r²SCAN+D3(BJ) predicts that a 2D form of TaSnS4 (P2/m, no. 10) (2 layers) has a cleaving energy of 0.36 J/m2.

PBEsol predicts that the (0001) surface of KMo3Te3 (P6_3/m, no. 176) (4.6 Å film) has a mean nearest-neighbour distance of 2.759 Å, a film thickness measured between the outermost atomic centers of 2.494 Å and a smallest interatomic separation of 2.562 Å.

rSCAN predicts that a molybdenum atom occupying a tantalum lattice site in Li2TaNbO6 (R3, no. 146) (1 in 4) has a cell spin magnetic moment of 1 Bohr magnetons and a largest on-site spin moment of 0.720 Bohr magnetons.

PBE+U predicts that the (0001) surface of InCu3O2 (R-3m, no. 166) (13.0 Å film) has a CBM depth below vacuum of 3.73 eV.

vdW-DF2 predicts that graphite (C) (P63/mmc) has a mean atomic volume of 9.2 Å³ per atom. In experiments on C (P63/mmc), the volume is 8.82 Å³/atom (diffraction).

PET-MAD-S 1.6 (machine-learned potential) predicts that a silver atom occupying a copper lattice site in Cu2ZnO4 (Fddd, no. 70) (1 in 8) has a substitutional energy of 1.68 eV.

PBE predicts that TaWN2 (Pmc2_1, no. 26) has a lattice constant a of 2.894 Å, a lattice constant b of 5.827 Å and a lattice constant c of 5.051 Å.

PBEsol predicts that L12 FeNi3 has an average DOS within approximately ±0.4 eV of the Fermi level of 0.868 states/eV per atom, a spin polarization ratio near the Fermi energy of -57.87 %, a largest on-site spin moment of 2.828 Bohr magnetons, an orientationally averaged unscreened plasma frequency of 5.904 eV and a direction-averaged ρλ of 8.396 10⁻¹⁶ Ω m². In experiments on it, the ordered moment is 2.97 μB (Cu3Au type, for Fe, ordered, neutron diffraction).

HSE06@PBE gives the (100) surface of HfO2 (P42/nmc) (10.7 Å film) a CBM depth below vacuum of 1.45 eV. As measured, HfO2 (phase not stated) has an electron affinity of 2.5 eV.

HSE06 predicts that the (001) surface of ordered Zr0.5Ti0.5O2 (P2/c, no. 13) (10.2 Å film) has an ionisation energy of 7.06 eV.

PBEsol gives the (0001) surface of hcp Ni (12.1 Å film) a mean nearest-neighbour distance of 2.436 Å, a film thickness measured between the outermost atomic centers of 9.992 Å and a smallest interatomic separation of 2.431 Å.

PBE gives the (10-10) surface of epsilon-TaN (P-62m, no. 189) (6.0 Å film) a work function Φ of 3.69 eV. Experiment gives TaN (phase not stated) a work function of 4.3 eV (film, approximate, gate metal).

optB88-vdW predicts that In3Se2S (Cm, no. 8) has a hole effective mass m_h* harmonically averaged over directions of 0.182 m0.

PBEsol gives the (11-20) surface of wurtzite ZnSe (4.0 Å film) a CBM depth below vacuum of 3.25 eV. Measurements on ZnSe (F-43m) find an electron affinity of 4.09 eV (300 K).

HSE06@PBE gives InAlPAs (R3m, no. 160) a calculated direct gap E_g,dir of 1.294 eV.

r2SCAN predicts that the (110) surface of tetragonal LaC2 (I4/mmm, no. 139) (11.0 Å film) has a mean nearest-neighbour distance of 1.741 Å, a film thickness measured between the outermost atomic centers of 8.459 Å and a smallest interatomic separation of 1.284 Å.